Computed values

compound, symmetry, theory, longitudinal sound speed [km s⁻¹], transverse sound velocity [km s⁻¹], θD [K], expt.
LiF, "Fm3̄m, no. 225", PBE+D3, 7.40, 4.50, 738, "longitudinal speed of sound 7.203 km/s (rock salt, 297 K, adiabatic, Hill average from single-crystal constants, resonance), transverse speed of sound 4.31 km/s, Debye temperature 736 K (calorimetric)"
half-Heusler TiCoSb, "F4̄3m, no. 216", r2SCAN+rVV10, 5.99, 3.37, 437, "longitudinal speed of sound 5.691 km/s (half-Heusler, ceramic), transverse speed of sound 3.23 km/s (half-Heusler, ceramic), Debye temperature 416 K (polycrystal, from elastic constants, from speeds of sound)"
Os, P63/mmc, rVV10, 5.74, 3.40, 457, "longitudinal speed of sound 5750 m/s (polycrystal, 293 K), transverse speed of sound 3340 m/s (hcp), Debye temperature 500 K (low-temperature value)"
Ce₃Pd₃Bi₄, "I4̄3d, no. 220", LDA, 3.69, 1.94, 225, -
Mg2Si, Fm-3m, BLYP, 7.48, 4.76, 556, Debye temperature 450 K
scheelite-type CaWO₄, -, PBEsol, 4.47, 2.28, 321, "longitudinal speed of sound 4.697 km/s (tetragonal, 293 K, Hill average of measured adiabatic single-crystal elastic constants), transverse speed of sound 2.465 km/s (tetragonal, 295 K, Hill average of measured adiabatic single-crystal elastic constants), Debye temperature 349.5 K (tetragonal, 293 K, from elastic constants, Hill average of measured adiabatic single-crystal elastic constants)"
CsSCN, "Pnma, no. 62", PBE+D3, 2.47, 1.18, 126, "Debye temperature 132 K (from elastic constants, from room-temperature ultrasonic elastic constants)"
rock-salt VO, -, r2SCAN+U, 7.59, 4.35, 648, Debye temperature 614 K
EuIr₂Si₂, "I4/mmm, no. 139", LDA, 5.10, 3.01, 390, "Debye temperature 270 K (single crystal, calorimetric, low-temperature specific heat)"
zinc-blende CdS, -, r2SCAN+rVV10, 4.20, 1.83, 207, "CdS (P63mc): transverse speed of sound 1.76 km/s; CdS (hexagonal, point group 6mm, P63mc): longitudinal speed of sound 4.5 km/s (single crystal, extensional mode); CdS (wurtzite, P63mc): Debye temperature 215 K (calorimetric, low-temperature limit)"
rutile MnF₂, "P4₂/mnm, no. 136", SCAN, 6.00, 2.77, 384, "longitudinal speed of sound 5.742 km/s (rutile, 293 K, Hill average of single-crystal constants, pulse ultrasonic), transverse speed of sound 2.764 km/s (rutile, 293 K, Hill average of single-crystal constants, pulse ultrasonic), Debye temperature 393 K (from elastic constants)"
cubic BaSnO₃, -, MS2, 6.21, 3.70, 503, "longitudinal speed of sound 6373 m/s (cubic, ceramic, about 95% dense, ultrasonic pulse-echo), transverse speed of sound 3.82 km/s (polycrystal, 95% dense, 295 K, ultrasonic pulse-echo), Debye temperature 522 K (cubic, ceramic, from elastic constants)"
rock-salt KF, -, revPBE+D3, 4.53, 2.60, 313, "longitudinal speed of sound 4.63 km/s (rock salt, 300 K, Hill average of single-crystal constants, ultrasonic pulse), transverse speed of sound 2.59 km/s (at 298 K), Debye temperature 336 K (measured at about half the Debye temperature)"
W, "Im3̄m, no. 229", SCAN, 5.26, 2.84, 377, "longitudinal speed of sound 5180 m/s (298 K, annealed), transverse speed of sound 2.89 km/s (polycrystal, 295 K), Debye temperature 383 K (A2)"
face-centered cubic Ir, -, SCAN, 5.75, 3.37, 463, "longitudinal speed of sound 5.32 km/s (polycrystal), transverse speed of sound 3.042 km/s (polycrystal, 293 K), Debye temperature 420 K (cubic)"
LuNi₂B₂C, "I4/mmm, no. 139", LDA, 6.07, 3.02, 462, "Debye temperature 360 K (calorimetric, specific heat)"